DFT-r2SCAN gives monoclinic CsIn₅S₈ [#12] an a of 19.19 Å, a unit-cell edge length b of 3.891 Å, a lattice constant c of 9.390 Å, a theoretical density of 4.673 g/cc, an average distance from each atom to its closest neighbor of 2.611 Å and a β (conventional cell) of 102.4 deg.

DFT-PBEsol gives tetragonal ZrMn₂P₂ [#139] an a of 3.789 Å, a lattice constant c of 8.982 Å, a theoretical density of 6.775 g/cc and an average distance from each atom to its closest neighbor of 2.330 Å.

DFT-PBEsol predicts that Y2Co6Al3B [P-6m2] has an a of 5.165 Å, a lattice constant c of 6.959 Å, a theoretical density of 6.435 g/cc, an average distance from each atom to its closest neighbor of 2.322 Å, a shortest bond length from B to its first coordination sphere of 2.120 Å and a longest center-to-vertex distance in the B coordination polyhedron of 2.120 Å.

DFT-r2SCAN gives cubic AuSbAs [#198] (at 1 GPa) an a of 6.471 Å, a theoretical density of 9.648 g/cc and an average distance from each atom to its closest neighbor of 2.643 Å.

DFT-r2SCAN predicts that tetragonal MgLaAgSi₂ [#119] has an a of 4.309 Å, a lattice constant c of 10.97 Å, a theoretical density of 5.336 g/cc and an average distance from each atom to its closest neighbor of 2.661 Å.

DFT-PBEsol gives cubic Y₂AuZn [#225] an a of 7.075 Å, a theoretical density of 8.254 g/cc and an average distance from each atom to its closest neighbor of 3.064 Å.

DFT-PBEsol gives CoNi [Pmma] an a of 3.975 Å, a unit-cell edge length b of 2.435 Å, a lattice constant c of 4.289 Å, a theoretical density of 9.409 g/cc, an average distance from each atom to its closest neighbor of 2.422 Å and a shortest bond length from Co to its first coordination sphere of 2.419 Å.

DFT-r2SCAN predicts that Fe3Pd8 [C2/m] has an a of 8.632 Å, a unit-cell edge length b of 3.799 Å, a lattice constant c of 10.01 Å, a theoretical density of 10.73 g/cc, an average distance from each atom to its closest neighbor of 2.677 Å and a β (conventional cell) of 106.0 deg.

DFT-r2SCAN predicts that hexagonal Ti₄AuAsN₂ [#187] has an a of 3.110 Å, a lattice constant c of 12.55 Å, a theoretical density of 7.764 g/cc and an average distance from each atom to its closest neighbor of 2.257 Å.

DFT-r2SCAN gives SnTe [P63/mmc] (started as NiAs type) an a of 4.399 Å, a lattice constant c of 7.869 Å, a theoretical density of 6.203 g/cc, an average distance from each atom to its closest neighbor of 3.212 Å and a shortest interatomic distance involving Sn of 3.212 Å. As measured, SnTe (Fm-3m) has a density of 6.45 g/cm³ (298 K).

r2SCAN+D3(BJ) gives trigonal HfTiS₂Se₂ [#164] (+1% biaxial strain in the (0001) plane) an a of 3.620 Å, a lattice constant c of 11.79 Å, a theoretical density of 5.566 g/cc, an average distance from each atom to its closest neighbor of 2.553 Å, a shortest bond length from Hf to its first coordination sphere of 2.636 Å and a longest center-to-vertex distance in the Hf coordination polyhedron of 2.636 Å.

DFT-PBEsol predicts that double perovskite BYNO has an a of 8.406 Å, a theoretical density of 6.178 g/cc, an average distance from each atom to its closest neighbor of 2.208 Å, a shortest bond length from O to its first coordination sphere of 1.987 Å and a longest center-to-vertex distance in the O coordination polyhedron of 2.216 Å. In experiments on it, a = 8.441 Å (X-ray powder diffraction) and the density is 6.11 g/cm³.